Calculated properties

formula	symmetry	case	method	remark	result	experimental value
KY2CuS4	Cmcm	-	GGA-PBEsol	-	lattice constant a 3.900 Å; lattice constant b 13.32 Å; lattice constant c 13.52 Å; density 3.866 g/cm³; mean distance to the nearest neighbour 2.552 Å; shortest distance from K to its first shell of neighbours 3.061 Å	a = 3.947, b = 13.345, c = 13.668 Å (153 K, X-ray diffraction, on the paper's own axes)
TiPt2Se6	P-3m1	+1.2% uniaxial strain along [1-100]	PBE+D3(BJ)	-	lattice constant a 3.718 Å; lattice constant c 15.59 Å; density 8.179 g/cm³; mean distance to the nearest neighbour 2.534 Å; shortest distance from Ti to its first shell of neighbours 2.589 Å; longest distance from Ti to its first shell of neighbours 2.601 Å	-
orthorhombic germanium(II) selenide	-	-	rev-vdW-DF2	-	lattice constant a 11.00 Å; lattice constant b 3.891 Å; lattice constant c 4.381 Å; density 5.369 g/cm³; mean distance to the nearest neighbour 2.589 Å; shortest distance from Se to its first shell of neighbours 2.589 Å	a = 10.84 Å (orthorhombic layered alpha phase, powder, Pnma setting, X-ray diffraction reference card, on the paper's own axes), density = 5.52 g/cm³ (orthorhombic)
Pb2TiNbO6	P4/mmm	-4.5% uniaxial strain along [110]	GGA-PBEsol	-	lattice constant a 3.946 Å; lattice constant c 8.023 Å; density 8.677 g/cm³; mean distance to the nearest neighbour 2.120 Å; shortest distance from Pb to its first shell of neighbours 2.694 Å; longest distance from Pb to its first shell of neighbours 2.924 Å	-
WMo3C4	Pmm2	+1.6% biaxial strain in the (001) plane	r²SCAN	-	lattice constant a 2.869 Å; lattice constant b 5.927 Å; lattice constant c 5.002 Å; density 10.14 g/cm³; mean distance to the nearest neighbour 2.206 Å; shortest distance from C to its first shell of neighbours 2.199 Å	-
CoFeGaMn	F-43m	-	GGA-PBEsol	-	lattice constant a 5.647 Å; density 8.830 g/cm³; mean distance to the nearest neighbour 2.445 Å	a = 5.81 Å (powder XRD)
NbWSe4	Cmmm	-	GGA-PBEsol	-	lattice constant a 8.790 Å; lattice constant b 8.858 Å; lattice constant c 3.345 Å; density 7.557 g/cm³; mean distance to the nearest neighbour 2.501 Å	-
In2SeS	-	sheet	GGA-PBEsol	-	lattice constant a 3.908 Å; mean distance to the nearest neighbour 2.575 Å; height between the outermost atoms 5.246 Å; shortest distance from In to its first shell of neighbours 2.532 Å; longest distance from In to its first shell of neighbours 2.768 Å	-
NbPt2Si3	Pmc21	-	DFT-LDA	-	lattice constant a 3.547 Å; lattice constant b 9.244 Å; lattice constant c 5.458 Å; density 10.53 g/cm³; mean distance to the nearest neighbour 2.443 Å	-
α-quartz GeO2	P3221	-	GGA-PBE	-	lattice constant a 5.088 Å; lattice constant c 5.766 Å; density 4.032 g/cm³; mean distance to the nearest neighbour 1.766 Å; shortest distance from O to its first shell of neighbours 1.766 Å; longest distance from O to its first shell of neighbours 1.771 Å	a = 4.987, c = 5.652 Å (α-quartz type, 299 K), density = 4.2797 g/cm³ (α-quartz type, 299 K, X-ray density)
γ-trilithium vanadate	-	-3% strain applied along the [001] axis	r²SCAN	-	lattice constant a 10.91 Å; lattice constant b 6.337 Å; lattice constant c 4.896 Å; density 2.663 g/cm³; mean distance to the nearest neighbour 1.797 Å; shortest distance from O to its first shell of neighbours 1.714 Å	-
AuCoSn8	C222	-	GGA-PBEsol	doubtful: the k-mesh, or the interpolation on it, may be too coarse	lattice constant a 6.408 Å; lattice constant b 11.31 Å; lattice constant c 6.391 Å	-
Co9HfTiV	R3m	-	GGA-PBE	-	lattice constant a 5.137 Å; lattice constant c 18.74 Å	-
GdPd3P	P4/nmm	-	PBE+U	-	lattice constant a 5.712 Å; lattice constant c 5.489 Å	-
Ga5In2P7	R3m	-1.5% equibiaxial strain in (0001)	GGA-PBE	-	lattice constant a 3.923 Å; lattice constant c 69.00 Å; density 4.308 g/cm³; mean distance to the nearest neighbour 2.396 Å; shortest distance from Ga to its first shell of neighbours 2.369 Å; longest distance from Ga to its first shell of neighbours 2.397 Å	-
Ag4Cr3FeO8	R-3m	-	PBE+U	-	lattice constant a 6.061 Å; lattice constant c 17.84 Å	-
lanthanum silver oxysulfide (LaAgOS)	P3m1	-	GGA-PBEsol	-	lattice constant a 4.135 Å; lattice constant c 5.783 Å; density 5.718 g/cm³; mean distance to the nearest neighbour 2.393 Å; shortest distance from Ag to its first shell of neighbours 2.399 Å; longest distance from Ag to its first shell of neighbours 2.665 Å	LaAgOS (P4/nmm): density = 6.3 g/cm³ (directly measured, not from X-ray cell, measured density)
Cd5MgO6	P31m	-	GGA-PBEsol	-	lattice constant a 6.153 Å; lattice constant c 5.598 Å; density 6.174 g/cm³; mean distance to the nearest neighbour 2.094 Å	-
Cu9Ni	P-6m2	-	r²SCAN	-	lattice constant a 2.513 Å; lattice constant c 20.77 Å; density 9.217 g/cm³; mean distance to the nearest neighbour 2.509 Å	-
hexagonal boron nitride	-	-1% equibiaxial strain in (0001)	rev-vdW-DF2	-	lattice constant a 2.487 Å; lattice constant c 6.574 Å; density 2.341 g/cm³; mean distance to the nearest neighbour 1.436 Å; shortest distance from B to its first shell of neighbours 1.436 Å; longest distance from B to its first shell of neighbours 1.436 Å	unstrained BN (hexagonal, P63/mmc): a = 2.5, c = 6.65 Å; unstrained BN (layered, graphite-like, P63/mmc): density = 2.25 g/cm³
NbO5Ta	P2/m	-	r²SCAN	-	lattice constant a 6.220 Å; lattice constant b 3.787 Å; lattice constant c 7.341 Å; density 6.797 g/cm³; mean distance to the nearest neighbour 1.952 Å; β of the conventional cell 90.42 °	-
C3Ni2Rh7Zn3	Pmma	-	GGA-PBE	-	lattice constant a 11.09 Å; lattice constant b 2.761 Å; lattice constant c 11.88 Å	-
cadmium germanium diarsenide (CdGeAs2)	R3m	at 12 GPa	GGA-PBEsol	-	lattice constant a 3.956 Å; lattice constant c 19.55 Å; density 6.297 g/cm³; mean distance to the nearest neighbour 2.367 Å; mean distance from the As site to its first shell of neighbours 2.428 Å	CdGeAs2 (chalcopyrite, I-42d) at ambient pressure: density = 5.6 g/cm³ (pycnometric)
Ge3Pb2Si	P3m1	+1% equibiaxial strain in (0001)	GGA-PBE	-	lattice constant a 4.376 Å; lattice constant c 10.75 Å; density 6.149 g/cm³; mean distance to the nearest neighbour 2.636 Å; shortest distance from Pb to its first shell of neighbours 2.727 Å; longest distance from Pb to its first shell of neighbours 2.762 Å	-